Computed values

With WC, we obtain for AgAuZnSiSe4 (I-4) a V/N of 24 A^3/atom.

With GGA-PBEsol, we obtain for Cu4Zn2SnGeSe8 (C2) a V/N of 22 A^3/atom.

With GGA-PBEsol, we obtain for Ca2Au4GaGe3 (P-4m2) (at 4 GPa) a V/N of 19 A^3/atom.

Calculations on NiGeO3 (R-3) (R-3 order with 62% unlike pairs) with GGA-PBEsol (remark: not the ground state) yield a V/N of 10 A^3/atom.

With r2SCAN meta-GGA, we obtain for cesium hexafluoroscandate (Cs3ScF6) (Fm-3m) a V/N of 22 A^3/atom.

With r2SCAN meta-GGA, we obtain for LaInSe2 (R3m) a V/N of 32 A^3/atom.

With PET-MAD-S 1.6 (machine-learned potential), we obtain for Y6AgIn5 (Cmmm) (+0.8% uniaxial strain parallel to [001]) a V/N of 26 A^3/atom.

With r2SCAN meta-GGA, we obtain for Cd4Sn4S2Te5Se (P2/m) a V/N of 27 A^3/atom.

With GGA-PBEsol, we obtain for SrTiV2O8 (P-3m1) a V/N of 14 A^3/atom.

With PET-MAD-S 1.6+D3(BJ) (machine-learned potential), we obtain for cinnabar-type mercuric selenide (at 2 GPa) a V/N of 25 A^3/atom. When HgSe (F-43m) at ambient pressure is measured, the volume is 28.15 Å³/atom (diffraction).

With GGA-PBEsol, we obtain for Zr4Mo3 (C2/m) a V/N of 19 A^3/atom.

With HSE06 hybrid DFT, we obtain for calcium acetylide-II (C2/c) a V/N of 16 A^3/atom. Measurements on CaC2 (P-1) find a volume of 16.32 Å³/atom (diffraction).

With vdW-DF3-opt1, we obtain for Ta3WTi2C6 (P-3m1) (-0.5% uniaxial strain along [11-20]) a V/N of 11 A^3/atom.

With BEEF-vdW, we obtain for Cu5CoAl4 (P4/mmm) a V/N of 13 A^3/atom.

With BLYP, we obtain for Ta2GaC MAX phase (P63/mmc) a V/N of 15 A^3/atom.

Calculations on Mo10B4AsP (I422) with PET-OMAD-S (machine-learned potential) yield a V/N of 12 A^3/atom.